Pt3 V1 (No. 221) by MEAM (force field) → volume 14 Å³/atom [expt.: volume = 14.49 Å³/atom (diffraction)]
In1 Mg12 Sn3 (No. 123), neutral Mg vacancy defect (v_Mg) (site 5 of 5), 32 atoms per supercell by DFT (r2SCAN) (remark: doubtful) → near-Fermi-level density of states (DOS, window half-width ≈ 0.4 eV) 0.335 states/eV per atom
Ag1 Ca1 Sr1 (No. 12) by DFT-PBEsol → bulk modulus B 24 GPa
Au2 Mg8 Pd1 (No. 71) by hybrid DFT (HSE06) (remark: doubtful: it includes the strain energy of another functional's geometry) → formation energy from the elements -0.4 eV per atom
Co2 Ga3 Mn1 (No. 123), (110) slab, 3.9 Å slab by HSEsol (remark: doubtful) → E_vac − E_F 4.3 eV
L12-ordered CrPt3, substitutional Fe on the Pt site (Fe_Pt), site fraction 1/24 by hybrid DFT (HSE06) → near-Fermi-level density of states (DOS, window half-width ≈ 0.4 eV) 0.552 states/eV per atom, spin polarization near the Fermi level 20.03 %, net μ_spin per cell 30.66 μ_B, largest local spin magnetic moment μ_spin 3.484 μ_B
A15 Ta3Sn, substitutional Cr on the Sn site (Cr_Sn), site fraction 1/8 by hybrid DFT (HSE06) → near-Fermi-level density of states (DOS, window half-width ≈ 0.4 eV) 0.731 states/eV per atom
Cd1 Mg2 Se4 Zn1 (No. 8) by HISS → electron band mass 0.18 mₑ